Simulation summary

HSE06 run on inverse spinel magnesium ferrite in Imma, no. 74 finished: highest phonon at Γ with LO-TO splitting = 737 cm⁻¹
PBE+D3 run on Tl3TaS4 in I-43m finished: lattice constant a = 7.664 Å [expt.: a = 7.67 Å (diffraction)]